Bi2TeO6 (Aea2) by PBEsol => calculated bandgap energy 1.28 eV
orthorhombic ordered Cd2Mg0.5Hg0.5BeTe4 (Imm2, no. 44) by HSE06 => calculated bandgap energy 1.69 eV
orthorhombic V4O9 (Pnma, no. 62) by HSE06 (remark: doubtful: the cell isn't fully relaxed) => calculated bandgap energy 0.00 eV
tetragonal Ag2NiGeSe4 (I-4, no. 82), opposite spins on successive (001) layers by LDA => calculated bandgap energy 0.00 eV
orthorhombic MoCl4 (Cmmm, no. 65) by rev-vdW-DF2 => calculated bandgap energy 0.00 eV
rhombohedral MoGaO2 (R-3m, no. 166) by TASK => calculated bandgap energy 0.00 eV
monoclinic WHf3S4Se4 (Cm, no. 8), Cm-ordered, unlike-pair fraction 50% by EV93 => calculated bandgap energy 0.00 eV
trigonal GaAl2N3 (P3m1, no. 156) by HSE06@PBE => calculated bandgap energy 4.33 eV; vs measured: GaAl2N3 (alloy, P63mc): band gap 4.87 eV (film, optical transmittance and reflectance)